| crystal | space group | system | measured | theory | remark | result |
|---|---|---|---|---|---|---|
| hexagonal SiSn | No. 186 | - | - | r2SCAN | - | elastic Debye temperature θD 337.3 K |
| YCl3 | - | sheet | - | PBE | - | conduction band minimum below the vacuum level 3.3 eV |
| orthorhombic Ga2VSc | No. 47 | - | - | MACE-MPA-0 (machine-learned potential) | without LO-TO splitting | highest-frequency Γ mode without LO–TO splitting 228 cm^-1 |
| Zn6S3SeTe2 | P3m1 | - | - | Stillinger-Weber (force field) | - | atomic volume 23 A^3/atom |
| trigonal Ga3InSb4 | No. 156 | biaxial ε∥ = -3%, (0001) plane | - | PBEsol+D3(BJ) | - | atomic volume 28 A^3/atom |
| tetragonal Pt5SbPb | No. 123 | - | - | PET-MAD-S 1.6 (machine-learned potential) | - | atomic volume 18 A^3/atom |
| hexagonal Ag2Ba2CSe | No. 187 | under 0.5 GPa pressure | - | PBEsol | - | atomic volume 24 A^3/atom |
| ZnCl2 | R-3m | at 1 GPa | - | GW (G₀W₀@PBEsol) | - | calculated smallest valence-to-conduction band gap at the same k-point 6.367 eV |
| Cd2STe | P3m1 | - | - | LDA | without LO-TO splitting | highest-frequency Γ mode without LO–TO splitting 266 cm^-1 |
| YHf2Nb | Pmm2 | on the lattice of ScHf2Nb | - | r2SCAN | - | density of states within about 0.2 eV of the Fermi energy 0.830 states/eV per atom; average vF 3.144 10⁵ m/s |
| PtNi3Pb2Si2 | Pm | on the lattice of PtNi3Ge2Si2 | - | PBE | - | avg. NN distance rNN 2.312 angstrom; ⟨dNN⟩ (Pb site, 8-fold coordination) 2.671 angstrom |
| LuScTa2O8 | P2 | - | - | MACE-MPA-0+D3(BJ) (machine-learned potential) | - | bulk modulus 154 GPa |
| monoclinic Ti3WO8 | No. 10 | +0.75% shear, axes [010] and [001] | - | PBEsol | - | avg. NN distance rNN 1.940 angstrom; d_min(O–first shell) 1.908 angstrom; longest O bond length in the first coordination shell 2.021 angstrom |
| hexagonal cobalt monoaluminide | No. 187 | - | - | PBEsol | - | magnetization M 0.3 μB/atom |
| tetragonal Sn2NiPdAg4 | No. 115 | +1.5% shear, axes [001] and [110] | - | PBE | - | E_strained − E_unstrained 0.570 meV atom⁻¹; shearing stress 0.675 GPa |
| zinc-blende boron monophosphide | - | - | volume 11.77 Å³/atom (diffraction) | PBEsol | - | atomic volume 12 A^3/atom |
| tetragonal Bi2MnY | No. 139 | - | - | MACE-MPA-0 (machine-learned potential) | - | minimum optical phonon frequency ω_min at the Γ point (imaginary modes negative) 24.56 cm^-1 |
| Ni2CuSn | Amm2 | at 1.5 GPa | Ni2CuSn (Fm-3m) at ambient pressure: volume 13.05 Å³/atom (diffraction) | PBE | - | atomic volume 13 A^3/atom |
| LaInN2 | P4/mmm | at 3 GPa | - | PBEsol | - | density of states within about 0.2 eV of the Fermi energy 0.328 states/eV per atom; average vF 3.090 10⁵ m/s |
| monoclinic Ge11Si | No. 8 | - | - | LDA | doubtful: it includes the strain energy of another functional's geometry | formation enthalpy 0.0 eV atom⁻¹ |
| LaAlO3 | I4/mcm | +3% uniaxial strain along [001] | - | PBE | without LO-TO splitting | highest-frequency Γ mode without LO–TO splitting 716 cm^-1 |
| tetragonal HgNa2I4 | No. 82 | - | - | r2SCAN | - | atomic volume 44 A^3/atom |
| trigonal GaBNSb | No. 156 | - | - | SevenNet-0 (machine-learned potential) | - | formation enthalpy 0.0 eV atom⁻¹ |
| NiCuAl2 | P4/mmm | - | - | r2SCAN | - | density of states within about 0.2 eV of the Fermi energy 0.212 states/eV per atom; average vF 9.601 10⁵ m/s |
| orthorhombic HfGe2SiO8 | No. 65 | - | - | PBE | - | directionally averaged hole effective mass (harmonic mean) 1.727 m0 |
| GeSi13 | R3m | - | - | PBE | - | directionally averaged hole effective mass (harmonic mean) 0.222 m0 |
| monoclinic SnGe2SiO8 | No. 3 | - | - | SCAN | - | me* 0.24 m0 |
| InSbSeTe2 | - | sheet | - | rSCAN | - | VBM depth below vacuum 5.2 eV |
| rhombohedral Zr2Hf2C3N | No. 166 | biaxial ε∥ = +1.2%, (0001) plane | - | PBEsol | - | unit-cell parameter a 3.304 angstrom; unit cell dimension c 31.68 angstrom; ρ_calc 9.805 g/cm^3; avg. NN distance rNN 2.303 angstrom; d_min(C–first shell) 2.291 angstrom; longest C bond length in the first coordination shell 2.342 angstrom |
| orthorhombic CoCd3S4 | No. 38 | - | - | PBE | - | formation enthalpy -0.5 eV atom⁻¹ |
| tetragonal niobium(III) nitride | No. 109 | - | NbN (hexagonal epsilon-NbN, P63/mmc): Poisson's ratio 0.272 (ceramic, 300 K, ultrasonic interferometry), longitudinal speed of sound 8.77 km/s (ceramic, 300 K, ultrasonic interferometry), transverse speed of sound 4.91 km/s (ceramic, 300 K, ultrasonic interferometry), Debye temperature 738 K (ceramic, 300 K, from elastic constants, ultrasonic interferometry) | AM05 | - | C33 660.4 GPa; C44 232.0 GPa; polycrystalline Poisson's ratio ν (Hill average) 0.204; longitudinal sound speed in the polycrystalline material 9.051 km s⁻¹; transverse sound velocity vt of the polycrystalline aggregate 5.518 km s⁻¹; elastic Debye temperature θD 824.5 K |
| orthorhombic Ni2CdLiF7 | No. 74 | - | - | PBE+U | - | largest on-site spin moment 1.830 μB |